Computed values

| Crystal | Symmetry | System | Method | Result | measured |
|---|---|---|---|---|---|
| Ni2In-type rubidium sulfide | - | - | GGA-PBEsol | lowest optical phonon at the zone centre (negative if imaginary) 25.45 cm⁻¹; mean electronic relative permittivity 3.932; long-wavelength refractive index (mean over directions) 1.983; birefringence (extraordinary less ordinary index) -0.050 | - |
| vanadium aluminum carbide MAX phase | - | +2% (0001) biaxial strain | GGA-PBEsol | volume 12 Å³ per atom | - |
| 4H-tin disulfide | - | - | r2SCAN+D3(BJ) | calculated band gap 1.6 eV | band gap 2.22 eV (4-layer polytype, optical absorption) |
| ordered Sc$_{0.25}$Al$_{0.75}$N | P$\bar{4}$3m | - | GGA-PBE | density 3.252 g/cm³; mean distance to the nearest neighbour 1.946 Å; lattice constant a 4.529 Å; mean distance from the Sc site to its 4 nearest neighbours 2.063 Å | - |